Calculated properties

WC predicts that zinc blende Si0.5Ge0.5 (space group #216) has a Debye temperature from elastic constants of 448.7 K.

MACE-MPA-0 (machine-learned potential) gives MgZnSnGeO6 (space group R3) a Debye temperature from elastic constants of 520.2 K.

PBEsol+D3(BJ) gives ordered NaBr0.5Cl0.5 (space group #123) a Debye temperature from elastic constants of 279.0 K.

SevenNet-0 (machine-learned potential) gives Mn3ZnF8 (space group P2/m) a Debye temperature from elastic constants of 366.8 K.

MACE-MPA-0 (machine-learned potential) gives ZrTi2N3 (space group C2/c) a Debye temperature from elastic constants of 690.4 K.

GGA-PBEsol gives SrPb2Al3Ge3H3 (space group #146) a Debye temperature from elastic constants of 201.2 K.

MACE-MPA-0 (machine-learned potential) gives L12 AlNi3 a Debye temperature from elastic constants of 470.4 K. As measured, it has a Debye temperature of 462 K (from elastic constants, from measured elastic constants).

GGA-PBE predicts that CsTlSnF6 (space group #156) has a Debye temperature from elastic constants of 128.0 K.

PET-OMAD-S (machine-learned potential) gives HfGeSi4N8 (space group #6) a Debye temperature from elastic constants of 482.4 K.

GGA-PBEsol gives Sc2TaNbO8 (space group #21) a Debye temperature from elastic constants of 438.8 K.

GGA-PBEsol predicts that Al3GaN2P2 (space group #6) (remark: doubtful) has a Debye temperature from elastic constants of 551.3 K.

r²SCAN predicts that CoIrNi2Si8 (space group #166) has a Debye temperature from elastic constants of 482.2 K.